Calculated properties

GaB$_{3}$N$_{2}$Sb$_{2}$ (space group Imm2)
functional: SOGGA
calculated VBM–CBM gap: 0.00 eV

BaMnWO$_{6}$ (space group P312), +1% uniaxial deformation along [11$\bar{2}$0]
functional: HSE06
calculated VBM–CBM gap: 3.70 eV

LiFeO$_{3}$ (space group R$\bar{3}$)
functional: r2SCAN
calculated VBM–CBM gap: 1.60 eV

HfAu$_{4}$Ag (space group C2/m)
functional: r2SCAN
calculated VBM–CBM gap: 0.00 eV

GaAl$_{3}$N$_{4}$ (space group Cm)
functional: vdW-DF3-opt2
calculated VBM–CBM gap: 3.53 eV
measured: Al0.75Ga0.25N (alloy, wurtzite, P63mc): band gap = 5.25 eV (film, 300 K, deep-UV photoluminescence)

BeZn₂SeTeS (space group Cm)
functional: r2SCAN
calculated VBM–CBM gap: 1.95 eV

PdPt (space group C2/m)
functional: HSE06
calculated VBM–CBM gap: 0.00 eV

Al$_{7}$P$_{2}$As$_{3}$Bi$_{2}$ (space group R3m)
functional: TASK
calculated VBM–CBM gap: 0.57 eV